| Formula | Symmetry | Method | Remark | Result | experiment |
|---|---|---|---|---|---|
| Au₅Ag₁₂Cu | C2/m, monoclinic | r²SCAN | - | density of states at the Fermi level with spin-orbit coupling 0.23 per eV per atom | - |
| CHKN₄O | P2₁/c, monoclinic | r2SCAN+rVV10 | - | elastic stiffness C46 8.3 GPa | - |
| AuAg₂Sc | I4̄m2, tetragonal | r²SCAN | - | Re ε_r at 633 nm wavelength -2.6; imaginary permittivity ε″ at 633 nm 11 | - |
| vacancy-ordered double perovskite Cs₂TeCl₆ | - | r2SCAN+rVV10 | - | average volume per atom 31 Å³/atom | volume = 31.69 Å³/atom (diffraction) |
| Al₄Ga₄Mg₅ | I4/m, tetragonal | r²SCAN | - | principal component of the electric field gradient at the aluminum site 0.86 ×10²¹ V/m²; EFG asymmetry (Al) 0.16; Al quadrupolar coupling magnitude 3.06 MHz; highest Al NQR frequency 0.914 MHz | - |
| ZnPt₆Nb | P4/mmm, tetragonal | r²SCAN | metallic, and in good metals electrons carry most of the heat | Pugh's ratio B/G 2.63; longitudinal acoustic velocity 4.55 km/s; shear wave velocity 2.29 km/s; average speed of sound 2.56 km/s; T_Debye 308 K; minimal lattice thermal conductivity (k_min) 0.83 W/(m K) | - |
| Ag₃CuSr₆ | P2₁/m, monoclinic | r²SCAN | - | Sr 4d partial density of states at the Fermi level per eV per Sr atom 0.82; Cu 3d partial density of states at the Fermi level per eV per Cu atom 0.057; Ag 4d partial density of states at the Fermi level per eV per Ag atom 0.027 | - |
| Li₆B₄O₉ | P2₁/c, monoclinic | r²SCAN | - | elastic stiffness C46 -0.5 GPa | - |
| ZrPdTe₂ | P2₁/c, monoclinic | r2SCAN+rVV10 | - | average Pd Bader charge -0.60 e; average Zr Bader charge 1.71 e; average Te Bader charge -0.55 e | - |
| InAuSr | Pnma, orthorhombic | r²SCAN | - | average Sr Bader charge 1.38 e; average Au Bader charge -1.39 e; average In Bader charge 0.01 e | - |
| Sr4NiTaO8 | Cmmm | r2SCAN+U | - | hole effective mass along the c axis 0.48 m₀; m_h* (∥ a) 0.49 m₀ | - |
| Pt₅Fe | Cmmm, orthorhombic | r²SCAN | - | enthalpy of formation -0.2 eV atom⁻¹ | - |
| HfLa₂CaP₄ | P2/m, monoclinic | r²SCAN | - | worst-axis resistivity scaling figure of merit ρ_0 × λ 118 ×10⁻¹⁶ Ω m² | - |
| Ga₆Au₂Ca | P4/mmm, tetragonal | r²SCAN | - | minimum Au–Ga interatomic distance 2.67 Å; shortest Ga–Ga distance 2.88 Å; minimum Ca–Au interatomic distance 3.18 Å | - |
| C₃H₇O₂N | P1̄, triclinic | r2SCAN+rVV10 | - | conduction-band effective mass 3.40 m₀ | - |
| AgSrGe₂O₆ | C2/c, monoclinic | r²SCAN | - | electron effective mass m* along a direction tilted 9° from the reciprocal axis a* 7.8 m₀; conduction-band effective mass at 9° from the c axis 12 m₀; m_e* along b 17 m₀ | - |
| CuNi₂La₂ | P4/mbm, tetragonal | r²SCAN | - | Re ε_r at 633 nm wavelength -5.1; imaginary permittivity ε″ at 633 nm 23 | - |
| La6P2TeS3 | C2/m | r2SCAN+rVV10 | - | plasma energy ħω_p 3.41 eV; v_F,rms 5.40 ×10⁵ m/s; resistivity–mean free path product (ρλ) 23.9 ×10⁻¹⁶ Ω m²; minimum unscreened plasma frequency 2.94 eV; maximum Drude plasma frequency 3.67 eV; product of bulk resistivity and mean free path (ρ_0λ) along the optimal axis 21.1 ×10⁻¹⁶ Ω m² | - |
| SnKP | P6₃mc, hexagonal | HSE06 | - | calculated electronic band gap 1.5 eV | - |
| Y2CoAl3 | P63/mmc | r²SCAN | - | n(Y 4d) per atom summed over filled states 2.2; E_F-referenced center of mass of the occupied Y 4d partial DOS -2.00 eV; n(Co 3d) per atom summed over filled states 7.8; E_F-referenced center of mass of the occupied Co 3d partial DOS -1.81 eV; n(Al 3p) per atom summed over filled states 2.4; E_F-referenced center of mass of the occupied Al 3p partial DOS -2.83 eV | - |
| Cd₃Rh₂Gd₃ | P6̄2m, hexagonal | r²SCAN | - | principal component of the electric field gradient at the cadmium site 8.62 ×10²¹ V/m²; EFG asymmetry (Cd) 0.55 | - |
| Ti₄CeCa₃O₁₂ | Pm, monoclinic | r2SCAN+U | - | minimum Ti–O interatomic distance 1.94 Å; minimum Ca–O interatomic distance 2.35 Å; minimum Ce–O interatomic distance 2.39 Å | - |
| Ga₂Ru₂Sc | P4/mbm, tetragonal | r²SCAN | - | mean Sc Bader volume 10.8 Å^3; mean Ru Bader volume 19.6 Å^3; mean Ga Bader volume 12.8 Å^3 | - |
| Ga₁₃Au₉Sr₄ | P6̄m2, hexagonal | r²SCAN | - | density of states at the Fermi level with spin-orbit coupling 0.35 per eV per atom | - |